MgAl₂Se₄ (I4̄, no. 82), neutral point defect Seᵢ, supercell size: 56 atoms by HSE06 -> theoretical widest gap near the Fermi level 3.190 eV, theoretical gap between filled and empty levels 3.190 eV
Co2Ni3Al2 (C2/m), (100) surface, 7.5 Å film by PBEsol -> mean distance to the nearest neighbour 2.363 Å, distance between the film's outermost nuclei 6.609 Å, shortest distance between two atoms 2.268 Å
Y2Al3Si2 (C2/m) by r2SCAN -> shortest distance between two atoms 2.373 Å
Sr3Au2Sn2 (C2/m) by r2SCAN -> density of states within about 0.4 eV of the Fermi level 0.445 states/eV per atom
Co2NiAg (I4/mmm) by EAM (force field) -> volume 12.9 Å³ per atom
Nb₂Si (I4/mcm, no. 140) by PBEsol+DMFT -> largest lasting moment of a d shell in the paramagnet 0.079 μB, largest instantaneous moment of a d shell 1.733 μB, mass enhancement of the quasiparticles 1.102
Sc₂Al₃SiGe (Cm, no. 8) by r²SCAN+SOC (remark: doubtful: it includes the strain energy of another functional's geometry) -> formation energy -0.54 eV per atom
SnGe₄C (100) (I4̄m2, no. 119), 3.8-Å-thick slab passivated with hydrogen by LDA -> ionization potential 4.08 eV
Ta4AlC3 (P63/mmc), W substituting for Ta (3-fold site), 3.12% W by SCAN+rVV10 -> density of states within about 0.4 eV of the Fermi level 0.317 states/eV per atom
Zr6RuIn (R-3), (10-10) surface, 9.3 Å film by PBEsol -> density of states within about 0.2 eV of the Fermi level 1.248 states/eV per atom
Rh2Sn (Pnma) by LDA -> density of states within about 0.4 eV of the Fermi level 0.746 states/eV per atom
Mg2Au2Ag (P4/mbm), (100) surface, 11.2 Å film by r²SCAN+SOC -> density of states within about 0.2 eV of the Fermi level 0.362 states/eV per atom
zinc peroxide (Pa3̄, no. 205), point defect Li_{Zn}, 1 in every 16 substituted by PBEsol+D3(BJ) -> theoretical widest gap near the Fermi level 2.411 eV, theoretical gap between filled and empty levels 0.000 eV [experiment: ZnO2 (Pa-3): band gap 4.5 eV (nanostructure, optical measurement)]
KYO₂ (P6₃/mmc, no. 194) by r2SCAN -> theoretical widest gap near the Fermi level 4.687 eV, theoretical gap between filled and empty levels 4.687 eV
LaZrGe (P4/nmm, no. 129) by r²SCAN+SOC -> density of states within about 0.4 eV of the Fermi level 1.115 states/eV per atom
W₃Te₄ (101̄1) (R3̄, no. 148), t_film = 14.1 Å by r2SCAN -> mean distance to the nearest neighbour 2.706 Å, distance between the film's outermost nuclei 12.66 Å, shortest distance between two atoms 2.647 Å
AgNbSe₃ (Cmcm, no. 63) by r2SCAN -> volume 21.4 Å³ per atom
Ag₂GeS₂Te (100) (Imm2, no. 44), t_film = 6.2 Å by r²SCAN+SOC (remark: doubtful: it includes the strain energy of another functional's geometry) -> surface energy 0.33 J/m²
WMoPt4, (110) film, about 8 Å thick by HSE06 -> theoretical band gap 0.00 eV
Hf₄NbZn₅ (P4/mmm, no. 123), neutral point defect V_{Zn} (site 3 of 3), 40 atoms per supercell, pure elements as reference by PBEsol -> formation energy 1.81 eV
ordered Cs₁.₅Rb₀.₅CdPb (Pm, no. 6), neutral point defect V_{Pb} (site 2 of 2), supercell size: 32 atoms by r2SCAN -> mean outward shift of the defect site's first shell of neighbours -0.152 Å, largest shift of a host atom 0.402 Å
Hg2Zn3Te5 (Cm), (010) surface, 8.8 Å film by HSEsol -> electron affinity 3.71 eV
IrAl₃ (P6₃/mmc, no. 194), point defect Co_{Ir}, dopant: Co, 25% by r2SCAN -> lattice constant a 4.239 Å, lattice constant c 7.687 Å, mean distance from the doped site to its 11 nearest neighbours 2.614 Å, change in volume per atom -2.205 %
Pt2Si (I4/mmm) by r²SCAN+rVV10 -> density of states within about 0.4 eV of the Fermi level 0.250 states/eV per atom